Calculated properties

HSE12 gives orthorhombic Ru2Sn3Pb (No. 42) a mean density of states in a window of roughly ±0.2 eV centred on E_F of 0.434 states/eV per atom.
PBEsol+D3 predicts that tetragonal CHN (No. 107) (under 1 GPa pressure) (remark: doubtful) has a harmonic average of the effective mass of holes over crystal directions of 2.681 m0.
DFT (r2SCAN) gives orthorhombic K2UO4 (No. 65) a static ε_r of 7.0.
PET-OMat-S (machine-learned potential) gives tetragonal CuSn5Sb4 (No. 139) (remark: without LO-TO splitting) an ω_max(Γ) of 206 cm^-1.
TM predicts that rhombohedral Sn2HfPbO6 (No. 146) (remark: doubtful: it includes the strain energy of another functional's geometry) has a formation energy per atom of -1.82 eV atom⁻¹.
DFT-PBEsol predicts that rhombohedral Ca2RhPt3 (No. 166) has a formation energy per atom of -0.82 eV atom⁻¹.
SCAN predicts that Ti7Bi (I4/mmm) (remark: doubtful: it includes the strain energy of another functional's geometry) has a formation energy per atom of -0.08 eV atom⁻¹.
DFT (r2SCAN) gives orthorhombic Au2SiSe2S (No. 36) a formation energy per atom of -0.31 eV atom⁻¹.
rVV10 predicts that rhombohedral As2Sb2Te3 (No. 166) has a bulk modulus B of 41 GPa.
DFT-PBEsol predicts that orthorhombic MnAlB (No. 65) (remark: without LO-TO splitting) has an ω_max(Γ) of 954 cm^-1.
GW (G0W0 from r2SCAN) gives tetragonal Pb3GeSe4 (No. 139) a calculated VBM–CBM gap of 0.70 eV.
DFT-PBEsol gives trigonal Mg2Y3Ga (No. 164) (remark: without LO-TO splitting) an ω_max(Γ) of 246 cm^-1.
DFT (LDA) gives hexagonal Ni5Si (No. 189) (uniaxially strained by +2.25% along [11-20]) a mean density of states in a window of roughly ±0.2 eV centred on E_F of 1.247 states/eV per atom.
hybrid DFT (HSE06) predicts that Cs3Rb2AuSbAs (R3m) has an effective mass of electrons of 0.21 m0.
DFT (r2SCAN) gives Mg2Cu3SbO6 (R-3c) (-0.8% biaxial strain in the (10-10) plane) a cell volume per atom of 11.7 A^3/atom.
PET-OMat-S (machine-learned potential) gives In4Al3P6As (R3m) a formation energy per atom of -0.36 eV atom⁻¹.
DFT (r2SCAN) predicts that rhombohedral Sc2C3N6 (No. 167) (under 10 GPa pressure) has a cell volume per atom of 11.9 A^3/atom.
WC predicts that fcc Co has a mean density of states in a window of roughly ±0.2 eV centred on E_F of 1.138 states/eV per atom, a ⟨v_F⟩ of 3.761 10⁵ m/s, a spin polarization P close to the Fermi level of -72.44 % and a maximum site-projected spin moment of 1.635 μ_B. When Co (cubic close-packed (fcc), nanocrystalline, Fm-3m) is measured, the ordered moment is 1.8 μB (film, 21.6 nm, for Co, 300 K, SQUID magnetometry).
PET-OMAD-S (machine-learned potential) gives CuCdHgGaTe4 (I-4) a G_H of 16.81 GPa, a Young's modulus (Voigt–Reuss–Hill average) of 45.02 GPa, a C11 of 59.16 GPa, a C12 of 38.48 GPa, a C13 of 40.41 GPa and a C33 of 62.05 GPa.
DFT-PBEsol gives SbAlAs2 (P3m1) a formation energy per atom of 0.00 eV atom⁻¹.
PET-MAD-S 1.6 (machine-learned potential) gives orthorhombic WRuIr2O8 (No. 35) (uniaxially strained by +2% along [100]) an energy relative to the unstrained structure of 5.400 meV atom⁻¹ and a σ (uniaxial, tension positive) of 7.642 GPa.
DFT-PBEsol gives Sr2BaNbO6 (C2/m) a formation energy per atom of -2.67 eV atom⁻¹.
hybrid DFT (HSE06) predicts that orthorhombic Mn2Fe3Pt2Co (No. 25) has a calculated VBM–CBM gap of 0.00 eV.
v2-sregTM predicts that rhombohedral MgTi2C (No. 166) has a mean density of states in a window of roughly ±0.2 eV centred on E_F of 0.557 states/eV per atom and a ⟨v_F⟩ of 2.689 10⁵ m/s.
TM predicts that orthorhombic IrAlO4 (No. 59) (remark: doubtful: it includes the strain energy of another functional's geometry) has an E − E(I41md ordering) of 3.389 meV atom⁻¹.
hybrid DFT (HSE06) predicts that ScInSi2O7 (Imma) (-3% biaxial strain in the (001) plane, other dimensions held) has a calculated VBM–CBM gap of 4.95 eV.
DFT-PBEsol gives trigonal PdNi4Cu4In3 (No. 156) a mean density of states in a window of roughly ±0.4 eV centred on E_F of 0.538 states/eV per atom, a C11 of 251.3 GPa, a C12 of 124.1 GPa, a C13 of 98.34 GPa, a C33 of 241.0 GPa and a C44 of 26.52 GPa.
SOGGA11 predicts that monoclinic CoPSe (No. 14) (under 6 GPa pressure) has a cell volume per atom of 14.3 A^3/atom.
HISS predicts that orthorhombic TiRhPtCu (No. 47) (under 4.5 GPa pressure) has a calculated VBM–CBM gap of 0.00 eV.
PBE0 predicts that MgZnGa2Al2O8 (Imm2) (-1.5% biaxial strain in the (001) plane, other dimensions held) has a calculated minimum direct energy gap of 6.417 eV and an optical transition energy (median) of 14.57 eV.
DFT (LDA) predicts that orthorhombic Ti2MoN3 (No. 71) (under 3 GPa pressure) has a mean density of states in a window of roughly ±0.2 eV centred on E_F of 0.442 states/eV per atom.
DFT (r2SCAN) gives monoclinic Sc4AgZn2Al (No. 12) (C2/m atomic arrangement) a mean density of states in a window of roughly ±0.4 eV centred on E_F of 0.696 states/eV per atom and an E − E(R-3m ordering) of 0.821 meV atom⁻¹.